First-principles data

We ran HSE06 on monoclinic Cu$_4$Au$_2$O$_7$ (C2) and found that its calculated least direct gap is 0.82 eV.
We ran rev-vdW-DF2 on BaPbF4 (P4/nmm) and found that its volume is 17.7 Å³/atom.
When tetragonal MgZrCu$_2$ (P4/mmm) (no spin) is calculated with r2SCAN, the bulk modulus is 102 GPa.
We ran r2SCAN on NaBeSb (P63/mmc) and found that its volume is 23.1 Å³/atom. In experiments on it, the volume is 23.10 Å³/atom (diffraction).